First-principles data

Zr₂BaCaO₆ (space group P4/mmm, tetragonal) by PBE -> ΔHf -3.22 eV atom⁻¹
In₂GeSiO₇ (space group Cm, monoclinic), -3% biaxial strain in (001), no Poisson relaxation by PBEsol -> electron band mass 0.31 mₑ
PdFeB₂ (space group Amm2, orthorhombic) by PBE -> net magnetization 0.37 Bohr magnetons per atom
Ag3In2CoO6 (space group C2/m) by HSE03 -> calculated minimum vertical band gap 2.141 eV
Ga₄YN₅ (space group C2/m, monoclinic) by r2SCAN (remark: doubtful) -> hole eff. mass (directional harmonic avg.) 0.705 mₑ
W4S5Se3 (space group Pm), +2% biaxial strain in the (001) plane by GW (G0W0 from PBE) -> calculated minimum vertical band gap 1.705 eV
Al₃Ga₄As₆Sb (space group I-4m2, tetragonal) by PBE+D3 -> ΔHf -0.37 eV atom⁻¹
Fe₂SrB₂O₇ (space group R32, rhombohedral) by PBE+U -> ΔHf -2.50 eV atom⁻¹
L12 Ni₃Ge (space group Pm-3m, cubic), in the Ni₃Si lattice by PBE -> net magnetization 0.00 Bohr magnetons per atom
CrVO3 (space group R32), +1% biaxial strain in the (0001) plane by MACE-MPA-0 (machine-learned potential) -> elastic strain energy 2.094 meV per atom, average in-plane stress (σxx + σyy)/2 (tensile > 0) 3.179 GPa
Sn₂NiAg₅ (space group Pmm2, orthorhombic) by revPBE -> density of states within about 0.2 eV of the Fermi energy 0.363 states/eV per atom
Ti2CuAl (space group Cmmm) by r2SCAN -> maximum distance from Cu to its first-shell neighbors 2.894 Å
2H-CuInO2 (space group P63/mmc), -3.6% biaxial strain in the (0001) plane by PBEsol -> calculated minimum vertical band gap 0.757 eV
SnIn₂CuO₆ (space group P-6m2, hexagonal) by r2SCAN -> net magnetization 0.12 Bohr magnetons per atom
PbSi₉ (space group I-4m2, tetragonal) by LDA -> ΔHf 0.11 eV atom⁻¹
MoWO₆ (space group I4/mmm, tetragonal), pressurized to 7.5 GPa by PBEsol -> volumetric change -2.997 %
SnSi₃C₂Ge₂ (space group P3m1, trigonal), (0001)-plane biaxial strain: -1% by GFN1-xTB (tight binding) -> density of states within about 0.4 eV of the Fermi energy 0.128 states/eV per atom, elastic strain energy 2.109 meV per atom, average in-plane stress (σxx + σyy)/2 (tensile > 0) -1.837 GPa
Pt₂GdGe (space group Pnma, orthorhombic) by PBE+U -> cell length a 7.484 Å, lattice parameter b 7.104 Å, c lattice constant 5.694 Å
rock-salt PrP by PBE -> stiffness matrix element C12 13.03 GPa, stiffness matrix element C44 31.21 GPa, maximum site-projected spin moment 1.855 μB
CaCdAsCl (space group P-6m2, hexagonal) by PBE+D3(BJ) -> ΔHf -1.09 eV atom⁻¹
Mg2FeH6 (space group Fm-3m) by MACE-MPA-0 (machine-learned potential) -> lowest zone-centre optic mode frequency (negative when imaginary) 191.9 cm⁻¹
T′-Ni₃La₄O₈, (001)-plane biaxial strain: +1% by CHGNet 0.3.0 (machine-learned potential) -> average volume per atom 14.0 Å^3/atom [experimental value: unstrained Ni3La4O8 (I4/mmm): volume 13.72 Å³/atom (diffraction)]
SnTiBa₂O₆ (space group Fm-3m, cubic), pressurized to 2 GPa by optB88-vdW -> calculated minimum vertical band gap 2.569 eV
Al₃B₅As₈ (space group Pm, monoclinic) by LDA -> average volume per atom 16.5 Å^3/atom